Simulation summary

* Lu2ScAlO6 [C2/m]: DFT-HSE06 cell parameter a 9.278 Å, b 5.366 Å, c-axis lattice parameter 5.309 Å
* SnTaO3(100) surface [C2], 5.2 Å film: DFT-PBEsol γ_surf 0.7 J/m^2
* Si11C [P-4m2], neutral C vacancy, 48-atom cell: DFT (LDA) N(E) within ~0.4 eV of EF 0.091 states/eV per atom
* Rh [Fm-3m], substitutional Mo impurity (MoRh), 1 in 27: DFT (LDA) N(E) within ~0.4 eV of EF 1.259 states/eV per atom
* Ta2Co [I4/mcm], Ti-on-Ta substitution (TiTa), 1 in 16: rev-vdW-DF2 N(E) within ~0.4 eV of EF 0.942 states/eV per atom
* Ti3Ir2Pt, (101) thin film, about 11 Å thick ({301} on the underlying tetragonal axes), with Rh for the outermost Ir: DFT-HSE06 vacuum work function 3.7 eV
* MnPt2Se6, neutral Se antisite on the Pt site (SePt) in a sheet, 27-atom cell: DFT-HSE06 VBM depth below vacuum 5.8 eV
* WSnS2Se2, Te substituting for Se (2-fold site) in a sheet, 12.5% Te: DFT-PBEsol (remark: doubtful) N(E) within ~0.4 eV of EF 0.353 states/eV per atom
* Sr4Au2N [I4/mmm]: DFT-PBEsol incompressibility 40 GPa
* TiNiSi-type MnCoGe: PBEsol+SOC N(E) within ~0.4 eV of EF 0.645 states/eV per atom, highest spin moment of any atom 2.987 Bohr magnetons, largest magnitude of the atomic orbital moment μL 0.041 Bohr magnetons [measured: ordered moment = 3.54 μB (for Mn, 1.2 K, neutron powder diffraction)]
* Ta3TiC3Si [Cm], neutral Ti-on-Ta antisite (site 3 of 3), 24-atom cell: DFT-HSE06 N(E) within ~0.4 eV of EF 0.248 states/eV per atom
* WMo4S4Se6, As-on-S substitution (AsS) (site 4 of 4) in a sheet, 25% As: TASK (remark: doubtful) vacuum work function 5.7 eV
* Y3Au4Ga2(010) surface [C2/m], 4.5 Å film: DFT-r2SCAN average nearest-neighbor distance 2.773 Å, distance between the top and bottom atomic planes of the slab 2.816 Å, smallest interatomic separation 2.666 Å
* LiLuS2 [R-3m], P-on-S substitution (PS), 1 in 14: PBEsol+D3 (remark: doubtful: it includes the strain energy of another functional's geometry) substitution energy 3.5 eV
* As2O3 [P21], two-dimensional (2D) nanosheet, 1 layer: rVV10 electron affinity (EA) 2.6 eV
* SnSiGe4C2 [Pm]: DFT-PBEsol mean atomic volume 16 Å^3/atom
* LaBi2Sb2 [Cmcm]: DFT-r2SCAN N(E) within ~0.2 eV of EF 0.450 states/eV per atom
* Sr6Zn5Al [Cmmm]: DFT-r2SCAN formation energy -0.2 eV/atom
* Cs2CaCl2I2 [I4/mmm]: DFT-PBEsol (remark: without LO-TO splitting) highest Γ-point phonon frequency 244 cm-1
* TiCoNi2Al4 [P4/mmm], neutral vacancy on the Al sublattice (VAl), 32-atom cell, from the pure elements: DFT-r2SCAN ΔEf 2.2 eV
* Mn2Ga3(110) surface [P4/m], 8.5 Å film: DFT-r2SCAN highest spin moment of any atom 4.155 Bohr magnetons
* RbTlS(11-20) surface [P3m1], 6.4 Å film: BLYP+D3 electron affinity (EA) 1.7 eV
* SnGe2(001) surface [C2/m], 8.2 Å film, hydrogen-capped: DFT-HSE06 computed minimum direct band gap 1.116 eV
* Sc8Pt4Cu2ZnCd [P2/m]: PET-OMAD-S (machine-learned potential) formation energy -0.8 eV/atom